Computed values

Within r²SCAN, HgGaAlS3Se (P1) (-3% biaxial strain in the (010) plane) (remark: without LO-TO splitting) is found to have a highest zone-center phonon frequency of 458 cm⁻¹.
InSbO3 (No. 160) was studied in AM05, where its volume equals 15.8 Å³ per atom.
potassium dichloroargentate (KAgCl2) (No. 166) was studied in r²SCAN, where its volume equals 36.6 Å³ per atom.
In3Na3SeS5 (No. 157) was studied in GGA-PBEsol, where its lowest optical phonon at the zone centre (negative if imaginary) equals 80.04 cm⁻¹.
IrAu3 (I4/mmm) was studied in SOGGA, where its density of states within about 0.2 eV of the Fermi level equals 1.079 states/eV per atom, its mean Fermi velocity equals 2.796 10⁵ m/s, its Drude plasma energy (mean over directions) equals 4.646 eV, its Drude plasma energy (in the basal plane) equals 4.844 eV, its Drude plasma energy (along c) equals 4.223 eV and its resistivity times mean free path, ρλ (mean over directions) equals 9.633 10⁻¹⁶ Ω m².
TiAg3F7 (No. 8) was studied in GGA-PBEsol (remark: doubtful), where its hole mass (harmonic mean over directions) equals 4.729 m_e.
Au2MgS4 (No. 88) was studied in GGA-PBEsol (remark: doubtful: two programs disagree under PBEsol), where its mean electron effective mass equals 0.98 electron masses.
PbCaO2S (No. 99) was studied in r²SCAN, where its volume equals 18.8 Å³ per atom.
Within HSE, InRbBr6 (No. 1) is found to have a calculated smallest direct gap of 3.651 eV, a shear modulus (Hill average) of 1.27 GPa, a Young's modulus (Hill average) of 3.37 GPa, a Poisson's ratio (Hill average) of 0.330, a longitudinal speed of sound in a polycrystal of 1.260 km/s and a transverse speed of sound in a polycrystal of 0.635 km/s.
Within r²SCAN, Rb3NaAuICl2 (Pm) (+1.5% shear strain between [100] and [010]) is found to have a lowest optical phonon at the zone centre (negative if imaginary) of 28.44 cm⁻¹.
Ca3Mg2Al (P4/mmm) was studied in SCAN (remark: doubtful: it includes the strain energy of another functional's geometry), where its formation energy equals -0.11 eV per atom.
Within EAM (force field), AgNi2Cu3 (P6/mmm) is found to have a volume of 14.0 Å³ per atom.
AlIn3ScN5 (No. 160) (+1% uniaxial strain parallel to [1-100]) was studied in GGA-PBEsol (remark: without LO-TO splitting), where its highest zone-center phonon frequency equals 721 cm⁻¹.
Within optB86b-vdW, Ru2MnHf (No. 123) is found to have a density of states within about 0.2 eV of the Fermi level of 0.537 states/eV per atom, a mean Fermi velocity of 4.329 10⁵ m/s, a spin polarisation near the Fermi level of 53.69 % and a largest spin moment on one atom of 3.224 μB.
CuAsTe (No. 31) was studied in SevenNet-0 (machine-learned potential), where its formation energy equals 0.00 eV per atom.
β-zirconium molybdate (-2.4% [010] uniaxial strain, lateral dimensions fixed) was studied in r²SCAN, where its static dielectric constant equals 13.2.
Mg2Zn4S5Se (Pmm2) was studied in HSE, where its density equals 4.416 g/cm³, its mean distance to the nearest neighbour equals 2.547 Å, its lattice constant a equals 3.654 Å, its lattice constant b equals 5.160 Å, its lattice constant c equals 10.96 Å and its mean distance from the Zn site to its 6 nearest neighbours equals 2.572 Å.
Rh5Mg (No. 155) ((0001) in-plane biaxial strain of -1.2%) was studied in HSE12s, where its density of states within about 0.2 eV of the Fermi level equals 0.945 states/eV per atom, its energy relative to the unstrained cell equals 5.950 meV/atom and its mean in-plane stress, positive in tension equals -5.541 GPa.
Within GGA-PBEsol, PbSi2Ge3 (No. 44) (remark: without LO-TO splitting) is found to have a highest zone-center phonon frequency of 389 cm⁻¹.
Sc4PN3 (No. 221) was studied in HISS, where its shear modulus (Hill average) equals 136.5 GPa, its Young's modulus (Hill average) equals 323.8 GPa, its highest zone-centre vibration of the computed cell equals 554.5 cm⁻¹, its Poisson's ratio (Hill average) equals 0.186, its longitudinal speed of sound in a polycrystal equals 9.438 km/s and its transverse speed of sound in a polycrystal equals 5.861 km/s.
GaPt5P (No. 123) (-1.5% uniaxial strain parallel to [110]) was studied in HSE, where its volume equals 14.9 Å³ per atom.
tin diselenide (SnSe2) (No. 43) was studied in vdW-DF3-opt2, where its calculated band gap equals 1.31 eV. Measurements on SnSe2 (phase not stated) find a band gap of 1.0 eV (indirect, bulk).
Within HSE, SnHf2SiO8 (C2/m) is found to have a calculated band gap of 3.75 eV.
ordered CdS0.2Te0.8 (No. 160) (+0.8% uniaxial strain parallel to [1-100]) was studied in HSE, where its lowest optical phonon at the zone centre (negative if imaginary) equals 22.48 cm⁻¹.
Within GGA-PBEsol, Al2CuAgS4 (No. 121) is found to have a mean electron effective mass of 0.21 electron masses.
Si (P21/m) (at 6 GPa) was studied in GFN1-xTB (tight binding), where its volume equals 21.2 Å³ per atom. Experimentally, Si (Fd-3m) at ambient pressure has a volume of 20.02 Å³/atom (298 K, diffraction).
Zr3Sc (No. 123) was studied in GGA-PBEsol (remark: without LO-TO splitting), where its highest zone-center phonon frequency equals 176 cm⁻¹.
Within LDA, Cr3Al (Fm-3m) (remark: doubtful) is found to have a calculated band gap of 0.00 eV.
Within rVV10, HgTi2Cl4 (No. 12) (2 GPa) is found to have a volume of 22.8 Å³ per atom.
ZrZnCu4 (F-43m) was studied in AM05, where its density of states within about 0.2 eV of the Fermi level equals 0.276 states/eV per atom.
Within HSE, NbTaAsP (No. 44) is found to have a calculated band gap of 0.00 eV.
Within HSE, indium monoselenide (InSe) (No. 58) is found to have a calculated band gap of 1.58 eV. Experiment gives InSe (phase not stated) a band gap of 1.32 eV (0 K).